Computed values

compound, space group, system, method, remark, result, experiment
Sr2AgO2I, R-3m, -, vdW-DF, -, elastic constant C33 79.42 GPa; elastic constant C44 13.97 GPa; isotropic Poisson ratio (VRH) 0.319; isotropic aggregate VP 3.844 km s⁻¹; transverse sound velocity vt of the polycrystalline aggregate 1.981 km s⁻¹; Debye temperature derived from elastic moduli 221.3 K, -
Ge3Si2C, Cm, -2% biaxial strain in the (001) plane, r2SCAN meta-GGA, -, maximum first-shell C–neighbour separation r_max 2.024 angstrom; relative change in the (001) interplanar spacing 1.191 %, -
Ca2MgNi4Al3, P-4m2, -0.8% uniaxial strain along [001], PET-OMAD-S (machine-learned potential), -, V/N 16.9 A^3/atom, -
monoclinic Cu2SiS3, -, +3% biaxial strain in the (001) plane, GGA-PBEsol, -, V/N 17.7 A^3/atom, -
ZnGa2SnN4, Pm, -, GGA-PBEsol, -, V/N 12.4 A^3/atom, -
HfPtSSe3, Cm, -, rev-vdW-DF2, -, V/N 22.4 A^3/atom, -
Sn3SeTe2, P-3m1, +0.5% uniaxial strain along [0001], GGA-PBEsol, -, wavenumber of the lowest-lying optical phonon at the Brillouin zone centre (negative if imaginary) 28.51 cm⁻¹, -
ordered Cd0.5Zn0.5Te, Aem2, -, bond-order (force field), -, V/N 30.5 A^3/atom, -
Cd2Pd6B, Fm-3m, -, mBEEF, -, V/N 14.9 A^3/atom, -
Sc5In4Tl, P4/mmm, -, PET-OMAD-S (machine-learned potential), -, V/N 21.7 A^3/atom, -
ScHfZr2N4, P2/m, -, DFT-LDA, -, density of states within about 0.2 eV of the Fermi energy 0.273 states/eV per atom, -
Mg2LuWO6, C2/m, -, r2SCAN meta-GGA, -, V/N 11.7 A^3/atom, -
ordered Cs0.5Rb0.5H, P4/mmm, -2.4% biaxial strain in the (110) plane, PBEsol+D3(BJ), -, theoretical bandgap 2.57 eV, -
Ti2Zr2Se7Te, Pm, -, vdW-DF2, doubtful: it includes the strain energy of another functional's geometry, ΔHf -1.12 eV per atom, -
In2GaTeSe2, Cm, -, r²SCAN+D3(BJ), -, average electron effective mass 0.12 m_0, -
Ba3NiO4, R-3c, -, r2SCAN meta-GGA, -, cell parameter a 7.827 angstrom; cell parameter along the c axis 16.67 angstrom; D_calc 6.023 g/cm^3; average nearest-neighbour interatomic distance 2.276 angstrom; distance from barium to the closest atom in its first coordination shell 2.733 angstrom; maximum first-shell Ba–neighbour separation r_max 2.872 angstrom, -
Ta3WTi2C6, P-3m1, +0.5% uniaxial strain along [11-20], r2SCAN meta-GGA, -, V/N 10.7 A^3/atom, -
Co5CuAl6, Cmmm, -, HSE06 hybrid DFT, doubtful, ΔHf -0.48 eV per atom, -
CoPdNi4, C2/m, +1.5% uniaxial strain along [100], GGA-PBEsol, -, theoretical bandgap 0.00 eV, -
beta-SnSe, -, at 1 GPa, r²SCAN+rVV10, -, cell parameter a 4.224 angstrom; lattice parameter b 11.64 angstrom; cell parameter along the c axis 4.195 angstrom; D_calc 6.366 g/cm^3; average nearest-neighbour interatomic distance 2.701 angstrom; distance from selenium to the closest atom in its first coordination shell 2.701 angstrom, "SnSe (orthorhombic, Pnma) at ambient pressure: density = 6.179 g/cm³ (300 K)"
CO2, R-3c, -, r²SCAN+rVV10, -, V/N 13.5 A^3/atom, "CO2 (Pa-3): volume = 14.82 Å³/atom (150 K, diffraction)"
LaIrGa2, Cmcm, -, PET-OMat-S (machine-learned potential), -, V/N 21.2 A^3/atom, -
V2MoO6, P-31m, -, HSE03, -, V/N 10.1 A^3/atom, -
HfTiNi2Cu2In2, I-4, -, r2SCAN meta-GGA, -, "density of states within about 0.4 eV of the Fermi energy 0.495 states/eV per atom; E_rel (reference: P-4m2 ordering, 100% unlike pairs) 124.5 meV atom⁻¹", -